DFT results

According to DFT-r2SCAN, BaLa5S8 in I-4 has a V/N of 25 Å³ per atom.
According to DFT-r2SCAN, CdHgOTe in P-4 (+1.5% biaxial strain in the (001) plane) has a V/N of 25 Å³ per atom.
At the DFT-r2SCAN level, In5N2P2Sb in I-4m2 shows a V/N of 23 Å³ per atom.
At the DFT-r2SCAN level, In2AlGa5P6Bi2 in Pm shows a V/N of 24 Å³ per atom.
At the HSE06+D3 level, C18H8N4O2 in C2/m shows a V/N of 10 Å³ per atom. When C18H8N4O2 (C2/m) is measured, the volume is 10.04 Å³/atom (296 K, diffraction).
At the rev-vdW-DF2 level, B2S2O9 in C2 (+1.5% (001) biaxial strain) shows a V/N of 11 Å³ per atom.
According to MS2, Ti2MnIn in P4/mmm (pressure: 2 GPa) has a V/N of 15 Å³ per atom.
According to optB88-vdW, Ga5Sn3 in P4/mmm has a V/N of 24 Å³ per atom.